Simulation summary

## alpha-nickel(II) molybdate, +2.4% (001) biaxial strain
HSE06 hybrid DFT results
mh* (harmonic average over directions): 1.311 m_e
maximum site-projected spin moment: 1.753 Bohr magnetons
energy relative to the unstrained structure: 7.896 meV atom⁻¹
mean in-plane stress (negative in compression): 4.025 GPa
observed: unstrained NiMoO4 (C2/m): ordered moment 1.62 μB (for Ni, 1.5 K, neutron powder diffraction)